DFT results

When NaNbO3 (Pbcm) is measured, the band gap is 3.4 eV (photoconductivity). At the HSE06@PBE level, rhombohedral NaNbO3 (sodium niobium oxide) (space group R3m, rhombohedral) shows a calculated band gap E_g of 4.11 eV. At the HSE06@PBE level, GaY2BN4 (space group Cm) shows a calculated band gap E_g of 1.54 eV. At the HSE06@PBE level, a 2D sheet of AlBN2 shows a calculated band gap E_g of 4.60 eV. At the PBEsol level, monoclinic HfGeSiO6 (space group P2, monoclinic) shows a calculated band gap E_g of 4.31 eV. Measurements on unstrained SiO2 (amorphous) find a band gap of 8.8 eV (photoconductivity threshold taken as the gap). According to PBE0@PBE, hexagonal SiO2 (space group P6_222, hexagonal) (+1.5% isotropic strain within the (0001) plane) has a calculated band gap E_g of 8.17 eV. Experimentally, LaAlO3 (amorphous) has a band gap of 5.6 eV. According to HSE03, LaAlO3 (space group P3m1) has a calculated band gap E_g of 3.37 eV. According to GW (G₀W₀@PBE), otavite (CdCO3) (space group R-3c, rhombohedral) has a calculated band gap E_g of 4.57 eV. Measurements on TiBaO3 (Pm-3m) find a band gap of 3.41 eV (thermal gap from high-temperature equilibrium conductivity (above 600 C), conductivity minimum vs PO2). At the HSEsol level, cubic TiBaO3 shows a calculated band gap E_g of 3.04 eV. At the PW91 level, tetragonal TaNi2 intermetallic (space group I4/mmm, tetragonal) (+1.5% isotropic strain within the (100) plane) shows a calculated band gap E_g of 0.00 eV. Measurements on LaLuO3 (Pnma) find an optical gap of 5.6 eV (at an unstated temperature, on a single crystal). At the HSE06@PBE level, trigonal LaLuO3 (lanthanum lutetium oxide) (space group P3m1, trigonal) (-2.4% biaxial strain in (0001), no Poisson relaxation) shows a calculated band gap E_g of 6.04 eV. At the LAK level, Pd3Ru2PtSi3 (space group Amm2) (-1% biaxial strain in the (001) plane) shows a calculated band gap E_g of 0.00 eV. According to PBE+SOC, orthorhombic PtAgCuAl intermetallic (space group Pmmm, orthorhombic) (+1% isotropic strain within the (001) plane) has a calculated band gap E_g of 0.00 eV. According to GFN1-xTB (tight binding), trigonal Ge2Si (space group P3m1, trigonal) (under uniaxial strain of -2% in the [11-20] direction) has a calculated band gap E_g of 0.00 eV. In the lab, unstrained PbFCl (P4/nmm) shows an optical gap of 4.59 eV (single crystal, transmission edge). According to GLLB-SC, cubic PbFCl (space group F-43m, cubic) (in the BaFCl lattice) has a calculated band gap E_g of 6.52 eV. According to PBE, monoclinic GeSi3O8 (space group C2/m, monoclinic) (+1% biaxial strain in (100), no Poisson relaxation) has a calculated band gap E_g of 3.26 eV. In experiments on unstrained NaI (Fm-3m), the band gap is 5.9 eV. At the PBE0 level, cubic NaI (sodium iodide) (space group Fm-3m, cubic) (+1% isotropic strain within the (111) plane) shows a calculated band gap E_g of 5.36 eV.